- AlAsSSe3 [P1]: HISS calculated smallest valence-to-conduction band gap at the same k-point 2.646 eV
- p-chloranil (C6Cl4O2), +4.5% (001) biaxial strain, out-of-plane dimension fixed: SCAN0 calculated smallest valence-to-conduction band gap at the same k-point 3.589 eV
- C52H46O4 [No. 2], P = 2 GPa: HSE06+D3(BJ) calculated smallest valence-to-conduction band gap at the same k-point 2.627 eV
- MgHg3Se3Te [P3m1]: HLE16 (remark: doubtful: the gap is so narrow that the bands may be crossed or inverted) calculated smallest valence-to-conduction band gap at the same k-point 0.042 eV
- C16H8F6O6S2 [No. 2]: DD-r²SCANH calculated smallest valence-to-conduction band gap at the same k-point 4.211 eV
- ordered MgGeSb0.5P0.5As [No. 1], with the lattice vectors of Mg2Sn2SbPAs2: r²SCANh calculated smallest valence-to-conduction band gap at the same k-point 0.948 eV
- ordered Si0.5Ge0.5 [No. 164]: GGA-PBEsol calculated smallest valence-to-conduction band gap at the same k-point 0.610 eV
- In2Al5GaTe4S4 [Cm], +3.6% biaxial strain in the (100) plane: HSE06+D3 calculated smallest valence-to-conduction band gap at the same k-point 0.964 eV, strain-induced change in total energy 19.46 meV per atom, average in-plane stress (tensile positive) 3.021 GPa
- LaAlTiO5 [C2/c], +3% biaxial strain in the (001) plane: HSE calculated smallest valence-to-conduction band gap at the same k-point 5.339 eV, hole effective mass (harmonic mean over directions) 3.997 m_0, strain-induced change in total energy 16.73 meV per atom, average in-plane stress (tensile positive) 7.128 GPa
- Ga6 In1 P7 [No. 119], under biaxial strain of +1% in the (110) plane: HSE calculated smallest valence-to-conduction band gap at the same k-point 2.226 eV, strain-induced change in total energy 1.778 meV per atom, average in-plane stress (tensile positive) 1.302 GPa
- Cs1 La1 Se1 Te1 [No. 160], with the lattice vectors of CsLaSTe: GGA-PBEsol calculated smallest valence-to-conduction band gap at the same k-point 1.849 eV
- Cu2 Na1 Se4 V1 [No. 111]: HSE calculated smallest valence-to-conduction band gap at the same k-point 1.875 eV
- SnPb4S2Te3 [I4mm]: SCAN+rVV10 calculated smallest valence-to-conduction band gap at the same k-point 0.237 eV
- Br1 N3 Pb1 [No. 11], with the lattice vectors of PbN3Cl: HSE calculated smallest valence-to-conduction band gap at the same k-point 3.832 eV, median optical excitation energy 6.469 eV
- Nb1 O5 V1 [No. 129], +0.75% uniaxial deformation along [100]: optB88-vdW calculated smallest valence-to-conduction band gap at the same k-point 1.256 eV
- ordered Sr0.8Ca0.2S [No. 139]: TASK calculated smallest valence-to-conduction band gap at the same k-point 3.993 eV
- ordered CdS0.2Se0.2Te0.6 [No. 160]: LDA (remark: doubtful: the gap is so narrow that the bands may be crossed or inverted) calculated smallest valence-to-conduction band gap at the same k-point 0.044 eV
- CuAgGeS3 [Cm], -2.25% biaxial strain in the (001) plane: HSEsol calculated smallest valence-to-conduction band gap at the same k-point 0.709 eV
- W3MoO12 [I4mm], +2.4% uniaxial strain along [100]: GW (G0W0 from r²SCAN) calculated smallest valence-to-conduction band gap at the same k-point 1.012 eV, median optical excitation energy 5.005 eV
- Hf1 Rb4 Se4 [No. 121], with the lattice vectors of Rb4HfS4: HSE calculated smallest valence-to-conduction band gap at the same k-point 3.249 eV
- C16H20S2 [No. 2]: DD-PBE0 calculated smallest valence-to-conduction band gap at the same k-point 4.548 eV
- T-YNbO4: HSE calculated smallest valence-to-conduction band gap at the same k-point 5.746 eV; vs measured: YNbO4 (monoclinic fergusonite, C2/c): band gap 4.56 eV (powder, 300 K, diffuse reflectance)
- C6H21AlN3P [No. 9]: HISS calculated smallest valence-to-conduction band gap at the same k-point 6.386 eV
- S1 Se7 Sn3 Ti1 [No. 8]: r²SCANh calculated smallest valence-to-conduction band gap at the same k-point 1.167 eV